DFT results

Within PBEsol, In2Al2AsSb3 (space group Imm2) (at 2 GPa) is found to have a volume of 23.9 Å³/atom.
Within rev-vdW-DF2, tetragonal CdSnSe2 (space group P4mm, No. 99) is found to have a volume of 27.2 Å³/atom.
Within PET-MAD-S 1.6 (machine-learned potential), monoclinic LaAsS3 (space group P2_1/m, No. 11) is found to have a volume of 23.0 Å³/atom.
Within PET-MAD-S 1.6 (machine-learned potential), trigonal Sn2GeSeTe2 (space group P-3m1, No. 164) (-1.5% (10-10) biaxial strain) is found to have a volume of 28.3 Å³/atom.
tetragonal CuBiOTe (space group P4/nmm, No. 129) (uniaxial strain ∥ [001]: -3%) was studied in PET-OMAD-S (machine-learned potential), where its volume equals 18.8 Å³/atom.
TiTa2NbN4 (space group P2/m) was studied in PBEsol, where its volume equals 10.2 Å³/atom.
Pb2NCl (space group R-3m) was studied in PET-OMAD-S (machine-learned potential), where its volume equals 22.1 Å³/atom.
galena (PbS) (space group Fm-3m, No. 225) was studied in vdW-DF2, where its volume equals 29.7 Å³/atom. In the lab, PbS (Fm-3m) shows a volume of 26.15 Å³/atom (diffraction).
Within PBEsol, rock-salt VC (space group Fm-3m) is found to have a volume of 8.8 Å³/atom. Measurements on VC (Fm-3m) find a volume of 9.14 Å³/atom (diffraction).
CdHgBe2S4 (space group P3m1) was studied in PET-OMat-S (machine-learned potential), where its volume equals 20.1 Å³/atom.
monoclinic ordered Ga0.25Al0.75N (space group C2/m, No. 12) (+1% (001) biaxial strain) was studied in PBEsol, where its volume equals 10.3 Å³/atom.
Within PBEsol, monoclinic YTaO4 (space group P2_1, No. 4) (+2% (001) biaxial strain) is found to have a volume of 12.0 Å³/atom. When unstrained YTaO4 (P2/c) is measured, the volume is 12.21 Å³/atom (diffraction).
Ta2Nb3P5 (space group R-3m) was studied in PBE, where its volume equals 16.3 Å³/atom.
monoclinic ordered Sn0.0625Si0.25Ge0.6875 (space group Pm, No. 6) was studied in GFN1-xTB (tight binding), where its volume equals 24.1 Å³/atom.
tetragonal HgTe (space group I-4m2, No. 119) was studied in r2SCAN, where its volume equals 35.6 Å³/atom. When HgTe (F-43m) is measured, the volume is 33.70 Å³/atom (diffraction).
Within PET-OMat-S (machine-learned potential), tetragonal Ta2Nb2CN3 (space group P4/mmm, No. 123) is found to have a volume of 11.0 Å³/atom.
monoclinic ZrS2 (space group P2_1/c, No. 14) was studied in PBEsol, where its volume equals 19.9 Å³/atom.
rhombohedral AgAuBr2 (space group R-3m, No. 166) was studied in PET-OMat-S (machine-learned potential), where its volume equals 24.6 Å³/atom.
trigonal ordered Sn0.875Si0.125C (space group P3m1, No. 156) was studied in rev-vdW-DF2, where its volume equals 16.0 Å³/atom.
Within PBE, YRuBi (space group F-43m) is found to have a volume of 24.6 Å³/atom.
AgCuNiSn (space group Pmm2) was studied in r2SCAN, where its volume equals 15.1 Å³/atom.
orthorhombic Ni3Ag3Al2 (space group Pmm2, No. 25) (+2% (001) biaxial strain) was studied in LDA, where its volume equals 13.4 Å³/atom.
PtMn (space group P4/mmm) (+1% uniaxial strain along [001]) was studied in PET-OMat-S (machine-learned potential) (remark: doubtful: it relaxed to a cell whose proportions differ from the given one's by over 8%), where its volume equals 15.0 Å³/atom. Experiment gives unstrained PtMn (P4/mmm) a volume of 14.66 Å³/atom (diffraction).
bcc Ba was studied in PBEsol, where its volume equals 58.1 Å³/atom. When it is measured, the volume is 63.44 Å³/atom (300 K, diffraction).